Within LDA, InSn11O6F6Br6 [P1] is found to have a largest spin moment on one atom of 0.157 μB.
CoPd [P3m1] was studied in HSE, where its largest spin moment on one atom equals 2.351 μB. When Co0.5Pd0.5 (alloy, Fm-3m) is measured, the ordered moment is 1.97 μB (for Co, magnetic diffuse neutron scattering).
a LiFeAl2O6(010) slab [C2/m] (thickness t = 4.2 Å) was studied in HISS (remark: not the ground state), where its largest spin moment on one atom equals 3.135 μB.
Within HSE, the (100) surface of Gd2BiO2 [I4/mmm] (7.7 Å film) is found to have a largest spin moment on one atom of 6.928 μB.
K2FeCuC6N6 [P-1] was studied in rev-vdW-DF2+U, where its largest spin moment on one atom equals 0.717 μB.
CdIn15Se16 [P3m1] was studied in PBEsol+D3 (remark: doubtful: the moment doesn't fit the electron count, so bands are partly filled on this k-mesh), where its largest spin moment on one atom equals 0.046 μB.
a gadolinium oxide chloride(100) slab [P4/nmm] (thickness t = 5.8 Å) was studied in PBEsol+SOC, where its largest spin moment on one atom equals 6.744 μB and its largest orbital moment on one atom, in size equals 0.025 μB.
The (001) surface of GdBi [Fm-3m] (12.6 Å film) was studied in HSE, where its largest spin moment on one atom equals 6.910 μB.
Within HLE17, Y5Ru2O12 [C2/m] (remark: doubtful: differences from other cells or methods may come from unequal k-meshes, smearings or other settings) is found to have a largest spin moment on one atom of 1.800 μB.
a copper(II) metavanadate(110) slab [P-1] (thickness t = 9.6 Å) was studied in WC, where its largest spin moment on one atom equals 0.553 μB.
AgFeF4 [Cmcm] was studied in r2SCAN+rVV10 (remark: not the ground state), where its largest spin moment on one atom equals 4.146 μB.
Cu2MnSiS4 [I-42m] was studied in LDA, where its largest spin moment on one atom equals 4.391 μB. When Cu2MnSiS4 (Pmn21) is measured, the ordered moment is 4.1 μB (for Mn, 2 K, neutron powder diffraction).
A neutral vacant manganese site in HgMnF6 [R-3] (supercell of 32 atoms) was studied in r²SCAN, where its largest spin moment on one atom equals 2.517 μB.
Within r2SCAN+rVV10, a RbTiSe2(001) slab [C2/c] (thickness t = 11.0 Å) is found to have a largest spin moment on one atom of 0.871 μB.
NaRuF6 [C2] was studied in BLYP, where its largest spin moment on one atom equals 1.970 μB.
Within GGA-PBEsol, a MoGaO3(010) slab [C2/c] (thickness t = 9.1 Å) (remark: not the ground state) is found to have a largest spin moment on one atom of 1.613 μB.
Within r2SCAN+rVV10, HMnCl3 [P-1] (remark: not the ground state) is found to have a largest spin moment on one atom of 4.534 μB.
NiC2N2S2 [C2/m] was studied in rVV10, where its largest spin moment on one atom equals 1.342 μB. When it is measured, the ordered moment is 1.75 μB (for Ni, at 1.5 K, by neutron diffraction, on a powder).
A neutral Hf interstitial in Li2CaHfF8 [I-4] (24-atom cell) was studied in vdW-DF (remark: doubtful: differences from other cells or methods may come from unequal k-meshes, smearings or other settings), where its largest spin moment on one atom equals 0.699 μB.
Within HISS, CrCoTe2Br2 [P-1] is found to have a largest spin moment on one atom of 3.410 μB.
Within HISS, the (100) surface of Li2EuGeS4 [I-42m] (6.5 Å film) is found to have a largest spin moment on one atom of 6.929 μB.
Within HSE, a sheet of NiS6F2 [C2/m] (2 layers) (remark: not the ground state) is found to have a largest spin moment on one atom of 1.714 μB.
a calcium ruthenium trioxide(001) slab [Pnma] (thickness t = 10.6 Å) was studied in HSEsol (remark: doubtful: the result may have an error that comes from the set-up or the analysis), where its largest spin moment on one atom equals 1.302 μB.
K6MnTe4 [P6_3mc] was studied in r2SCAN+rVV10, where its largest spin moment on one atom equals 4.519 μB.